Simulation summary

Compound, Space group, System, Method, Remark, Result, experiment
PtAg3 intermetallic, "Pm-3m, #221", -, DFT-PBE, without LO-TO splitting, highest zone-center phonon 170 cm-1, -
barium calcium rhenium oxide Ba2CaReO6, "Fm-3m, #225", at 3 GPa, DFT-PBEsol, -, lattice constant a 8.251 Å; density 7.059 g/cm³; mean distance to the nearest neighbour 2.139 Å; mean distance from the Re site to its 6 nearest neighbours 1.903 Å, Ba2CaReO6 (Fm-3m) at ambient pressure: a = 8.371 Å (diffraction)
Si5C3Ge2, "I-4m2, #119", at 6 GPa, DFT-r2SCAN, "doubtful: the k-mesh, or the interpolation on it, may be too coarse", density of states within about 0.2 eV of the Fermi level 0.151 states/eV per atom, -
lead zirconium hafnium oxide Pb3ZrHf2O9, "P4mm, #99", -, DFT-r2SCAN, doubtful: it includes the strain energy of another functional's geometry, formation energy -2.74 eV/atom, -
Ge2N2O, "Cmc21, #36", -0.5% uniaxial deformation along [001], DFT-PBEsol, -, electron effective mass 0.32 m_e, -
AgNbCl6, -, "sheet, on the lattice of NaNbCl6", DFT-PBEsol, -, ionization potential 6.77 eV, -
PbLaFeTiO6, "F-43m, #216", -, SCAN, "doubtful: the run may have ended in a false, metastable or unconverged electronic or spin state", magnetic moment 0.21 μB/atom, -
hafnium tantalum aluminum carbide HfTaAlC, "P-3m1, #164", "P-3m1 configuration, 17% heteroatomic pairs", DFT-PBE, -, calculated band gap 0.00 eV, -
Na2TaBiO6, P4/mmm, -, MACE-MPA-0 (machine-learned potential), -, volume 13.7 Å³/atom, -
ordered GaTe0.5Se0.5, "P3m1, #156", -, DFT (LDA), doubtful: the gap is so narrow that the bands may be inverted, hole mass (harmonic mean over directions) 0.096 m_e, -
lead mercury sulfide PbHgS2, "R3m, #160", at 1.5 GPa, r2SCAN+D3(BJ), -, volume 22.9 Å³/atom, -
Zn5Al3 intermetallic, "F222, #22", -, DFT (LDA), -, density 5.846 g/cm³; mean distance to the nearest neighbour 2.694 Å; lattice constant a 5.388 Å; lattice constant b 7.761 Å; lattice constant c 11.08 Å; mean distance from the Zn site to its 12 nearest neighbours 2.734 Å, -
ZrSiC2, P3m1, -, revPBE, doubtful, electron effective mass 0.57 m_e, -
strontium chloride SrCl2, "Pnnm, #58", in the CaCl2 lattice, vdW-DF-C09, without LO-TO splitting, highest zone-center phonon 273 cm-1, -
α-quartz SiO2, -, at 6 GPa, DFT-PBEsol, -, volume 11.3 Å³/atom, SiO2 (P3221) at ambient pressure: volume = 12.56 Å³/atom (diffraction)
cobalt chromium oxide Co6CrO8, "P-1, #2", -, PBE+U, -, "calculated gap between filled and empty bands at the mesh's k-points, which can be wider than the band gap (0 if under 0.1 eV) 0.00 eV", -
CsTlIBr, "P4/mmm, #123", -, PET-MAD-S 1.6 (machine-learned potential), -, formation energy -1.44 eV/atom, -
Mo3Ni, Pm-3m, on the lattice of Fe3Ni, DFT-r2SCAN, -, mean Fermi velocity 7.276 10⁵ m/s; largest spin moment on one atom 0.000 μB, -
hafnium titanium carbide Hf2TiC3, "P2/m, #10", "(001) in-plane biaxial strain of -3.6%, no out-of-plane cell relaxation", PET-OMat-S (machine-learned potential), -, "energy relative to the unstrained cell 59.04 meV/atom; mean in-plane stress, positive in tension -24.32 GPa", -
Sn5Ge3, P-43m, "+2.4% biaxial strain in the (001) plane, other dimensions held", LAK, -, density of states within about 0.2 eV of the Fermi level 0.018 states/eV per atom, -
potassium titanium tungsten oxide K2TiWO6, "P4/mmm, #123", -, PET-OMat-S (machine-learned potential), -, elastic constant C44 94.85 GPa; Poisson's ratio (Hill average) 0.218; longitudinal speed of sound in a polycrystal 7.451 km/s; transverse speed of sound in a polycrystal 4.474 km/s; elastic Debye temperature 633.1 K, -
cadmium tin oxide CdSn3O4, -, nanosheet, HSE06@PBE, -, calculated smallest direct gap 2.682 eV, -
silver nickel oxide Ag2NiO2, "R-3m, #166", -, LAK, -, magnetic moment 0.18 μB/atom, -
lead tin titanium oxide Pb2SnTiO6, "P4mm, #99", -, DFT-r2SCAN, -, electron effective mass 0.46 m_e, -